{"formula": "SnGeS2", "sg": "Cm", "xc": "DFT-LDA", "energy of formation [eV/atom]": -0.40}
{"formula": "Ga4PN3", "sg": "Cm", "xc": "DFT (PBEsol)", "remark": "doubtful: it relaxed to a cell whose proportions differ from the given one's by over 8%", "energy of formation [eV/atom]": -0.07}
{"formula": "marcasite-type RuSb2", "sg": "Pnnm", "experiment": "formation enthalpy = -50.39 kJ/mol (powder, high-temperature direct synthesis calorimetry)", "xc": "LAK", "remark": "doubtful: it includes the strain energy of another functional's geometry", "energy of formation [eV/atom]": -0.24}
{"formula": "LiAgF4", "sg": "P2_1/c", "xc": "SevenNet-l3i5 (machine-learned potential)", "energy of formation [eV/atom]": -1.71}
{"formula": "TiAl", "sg": "P4/nmm", "experiment": "TiAl (P4/mmm): formation enthalpy = -70.2 kJ/mol", "xc": "DFT (PBEsol)", "energy of formation [eV/atom]": -0.19}
{"formula": "alpha-SnO", "experiment": "formation enthalpy = -1.48 eV/atom (tetragonal)", "xc": "PBE+D3(BJ)", "energy of formation [eV/atom]": -1.31}
{"formula": "Fe12SnPbBi2", "sg": "P-6m2", "xc": "DFT (r2SCAN)", "remark": "doubtful: it includes the strain energy of another functional's geometry", "energy of formation [eV/atom]": 0.24}
{"formula": "ScInGa2O6", "sg": "P-3m1", "xc": "DFT (PBEsol)", "energy of formation [eV/atom]": -2.31}
{"formula": "LaCuPt4", "sg": "Cmmm", "xc": "DFT (PBE)", "remark": "doubtful: it includes the strain energy of another functional's geometry", "energy of formation [eV/atom]": -0.67}
{"formula": "Ta3NbO10", "sg": "Amm2", "xc": "RPBE", "remark": "doubtful: it includes the strain energy of another functional's geometry", "energy of formation [eV/atom]": -2.67}
{"formula": "Hf3Sb2S3", "sg": "P-62m", "xc": "DFT-LDA", "remark": "doubtful: it includes the strain energy of another functional's geometry", "energy of formation [eV/atom]": -1.08}
{"formula": "In4GaSb2As3", "sg": "Cm", "xc": "SevenNet-0 (machine-learned potential)", "energy of formation [eV/atom]": -0.19}